Simulation summary

With DD-r²SCANH with spin-orbit coupling, we obtain for cubic NaLaFeH6 in F-43m a computed E_gap of 4.39 eV.
With r²SCAN+rVV10, we obtain for tetragonal ordered HgTe0.5S0.5 in I-42d a computed E_gap of 0.00 eV.
Calculations on Mo3S7Cl4 in P21/c with DD-r²SCANH with spin-orbit coupling yield a computed E_gap of 3.28 eV.
With r²SCAN, we obtain for orthorhombic EuCu in Pnma a computed E_gap of 0.00 eV.
Calculations on tetragonal Al2MoO6 in P42/mnm with r²SCANh yield a computed E_gap of 2.07 eV.
With DD-r²SCANH with spin-orbit coupling, we obtain for cubic ordered Hg0.25Zn0.75S in P-43m a computed E_gap of 2.78 eV.
Calculations on Ge2SiS6 in Ibam with G0W0 with spin-orbit coupling yield a computed E_gap of 3.28 eV.
Calculations on tetragonal Bi2OTe2 in P4/nmm with HSE06+D3 yield a computed E_gap of 0.83 eV.
With DD-r²SCANH with spin-orbit coupling, we obtain for wurtzite InP in P63mc a computed E_gap of 1.63 eV. In experiments on InP (P63mc), the band gap is 1.42 eV (nanostructure, 300 K, photoluminescence).
Calculations on orthorhombic HgGeS in Pmmn with HSE yield a computed E_gap of 0.00 eV.
With r²SCAN, we obtain for HfRh2Sn2 in Pmmn a computed E_gap of 0.00 eV.
Calculations on orthorhombic CdBeS2 in Pna21 with HSE yield a computed E_gap of 3.63 eV.
With r²SCANh, we obtain for orthorhombic Pr2PdO4 in Cmce (remark: 4f levels left out) a computed E_gap of 1.05 eV.
Calculations on monoclinic Al10Si2O19 in Pm with HSE yield a computed E_gap of 5.79 eV.
With r²SCAN+rVV10, we obtain for monoclinic Sb3O4F in P21/c a computed E_gap of 2.09 eV.
Calculations on In3Te2Se2 in R-3m with GGA-PBEsol yield a computed E_gap of 0.00 eV.
Calculations on LiMg26Se27 in Fm-3m with B3LYP yield a computed E_gap of 0.00 eV.
Calculations on ZrF4 in P21/c with HSE yield a computed E_gap of 7.85 eV.
Calculations on Cu3Au-type Pt3Sn with r²SCAN+rVV10 yield a computed E_gap of 0.00 eV.
With an optimally tuned hybrid with spin-orbit coupling, we obtain for orthorhombic LiAg3O2 in Ibam a computed E_gap of 1.81 eV.
With HSE, we obtain for cubic Ca26MgF54 in Fm-3m a computed E_gap of 9.36 eV.
With an optimally tuned hybrid with spin-orbit coupling, we obtain for tetragonal AgZn2InTe4 in I-42m a computed E_gap of 1.54 eV.
With r²SCAN, we obtain for tetragonal GaBP2 in I-42d a computed E_gap of 1.19 eV.
Calculations on chalcopyrite MgGeP2 with HSE yield a computed E_gap of 2.10 eV. In experiments on MgGeP2 (sphalerite, F-43m), the band gap is 2.0 eV.
Calculations on wurtzite GaP in P63mc with HSE yield a computed E_gap of 2.17 eV. Experimentally, GaP (wurtzite, P63mc) has a band gap of 2.13 eV (nanostructure, 4 K).
Calculations on monoclinic Al2Ge2O7 in P21/c with HSE yield a computed E_gap of 5.43 eV.
Calculations on tetragonal Li2CdTiO4 in P4122 with HSE yield a computed E_gap of 4.38 eV.
With r²SCAN, we obtain for cubic Ca3Cd in Pm-3m a computed E_gap of 0.00 eV.
Calculations on Zn17VW18N36 in P-3m1 with HSE yield a computed E_gap of 0.97 eV.
Calculations on monoclinic Ag2HgSiTeSe3 in Cm (start: r²SCAN) with GW (G₀W₀@r²SCAN) yield a computed E_gap of 0.87 eV.
With DD-r²SCANH with spin-orbit coupling, we obtain for triclinic Ga2Si2O7 in P-1 a computed E_gap of 7.77 eV.
Calculations on wolframite-type NiMoO4 in P2/c with HSE yield a computed E_gap of 3.46 eV. In experiments on it, the band gap is 1.7 eV (polycrystal, 295 K, optical reflectance edge).